Simulation summary

r2SCAN+U and HSE06 run on LuMn2O5 in Pbam, no. 55 finished: high-frequency dielectric constant = 5.36, ε_ion = 8.45, real part of the refractive index = 2.32, birefringence magnitude = 0.307, electronic zero-frequency reflectivity R(0) = 0.158, αel = 12.1 Å³ per formula unit
hybrid DFT (HSE06) run on VO in Pmmn finished: high-frequency dielectric constant = 5.51, real part of the refractive index = 2.35, birefringence magnitude = 0.112, electronic zero-frequency reflectivity R(0) = 0.162, αel = 2.87 Å³ per formula unit
hybrid DFT (HSE06) run on beta-barium tetraborate finished: high-frequency dielectric constant = 3.08, real part of the refractive index = 1.76, birefringence magnitude = 0.005, electronic zero-frequency reflectivity R(0) = 0.075, αel = 10.4 Å³ per formula unit; vs measured: BaB4O7 (P21/c): refractive index 1.666 (powder, at 589 nm, greatest principal value, grain immersion in white light)
r2SCAN+U and HSE06 run on CaBi2MnO6 in R3, no. 146 finished: high-frequency dielectric constant = 5.88, ε_ion = 31.8, real part of the refractive index = 2.42, birefringence magnitude = 0.071, electronic zero-frequency reflectivity R(0) = 0.173, αel = 19.8 Å³ per formula unit